Calculated properties

crystal  space group  case  measured  functional  remark  result
MoSn2S2Se4  P-3m1  at 4.5 GPa  -  LDA  doubtful  N(E) within ~0.2 eV of E_F 0.209 states/eV per atom
WAl3  I4/mmm  -  -  GGA-PBEsol  -  N(E) within ~0.2 eV of E_F 0.663 states/eV per atom; average Fermi velocity 3.923 10⁵ m/s
Ru2CoNiSi8  Cm  -  -  PET-OMat-S (machine-learned potential)  -  min. optical phonon freq. at Γ (imag. as negative) 101.3 cm⁻¹
MgBiVO5  P21/c  +2.4% biaxial strain in the (001) plane, other dimensions held  -  GGA-PBEsol  -  calculated min. direct gap 3.095 eV
ordered ZrIn1.5Al1.5  P-4m2  -  -  LDA  -  N(E) within ~0.2 eV of E_F 0.503 states/eV per atom
Pb2ZrNbO6  P4/mmm  -  -  PBE+SOC  -  N(E) within ~0.2 eV of E_F 0.392 states/eV per atom
La2CdMoO6  R-3  -3% biaxial strain in the (0001) plane  -  GGA-PBE  -  net magnetic moment μ 0.20 μB/atom
B2 AuMg  Pm-3m  -  volume = 17.48 Å³/atom (diffraction)  PET-OMat-S (machine-learned potential)  -  mean atomic volume 18.0 Å³ per atom
1T-SnSSe  -  -  -  rSCAN  doubtful: it includes the strain energy of another functional's geometry  ΔH_f -0.44 eV atom⁻¹
cubic CsPbCl3  Pm-3m  -  -  optB86b-vdW  doubtful: it includes the strain energy of another functional's geometry  ΔH_f -1.70 eV atom⁻¹
ordered Ge0.875Si0.125  Amm2  -  -  SevenNet-l3i5 (machine-learned potential)  -  mean atomic volume 23.3 Å³ per atom
GdGa2AlO6  R3  +1.5% uniaxial strain along [0001]  -  GGA-PBEsol  -  mean atomic volume 10.4 Å³ per atom